LaNiC2 (Amm2): theory against experiment

Debye temperature. In the lab it is 450 K (orthorhombic Amm2, ceramic, calorimetric, specific heat). Calculations give 476 K with vdW-DF3-opt2, 498 K with HSE06 hybrid DFT, 486 K with GGA-PBEsol, 482 K with revTPSS, 471 K with LAK, 496 K with r2SCANh, 466 K with GGA-PBE, 485.6 K with r2SCAN meta-GGA, 490 K with MS2, 490.4 K with PET-OMAD-S (machine-learned potential), 511 K with HSEsol, 454 K with RPBE, 495 K with DFT-LDA and 500 K with PBE0.

Band gap. In the lab it is 0 eV (CeNiC2 type, a metal, no gap). Calculations give 0.00 eV with vdW-DF-cx, 0.00 eV with r2SCAN meta-GGA, 0.00 eV with DFT-LDA, 0.00 eV with GGA-PBEsol, 0.00 eV with SG4, 0.00 eV with r2SCAN+rVV10, 0.00 eV with revTPSS, 0.00 eV with WC, 0.00 eV with HSE06 hybrid DFT, 0.00 eV with optB88-vdW, 0.00 eV with GGA-PBE, 0.00 eV with PBEsol+DMFT, 0.00 eV with vdW-DF-C09 and 0.00 eV with optB86b-vdW.

Superconducting temperature. Experiment gives 2.7 K (roughly, by heat capacity and magnetisation, on a single crystal) and 2.75 K (CeNiC2 type). Calculations give 12 K with r2SCAN, by Allen and Dynes formula, 10 K with r2SCAN meta-GGA and 11 K with r2SCAN, by McMillan's formula.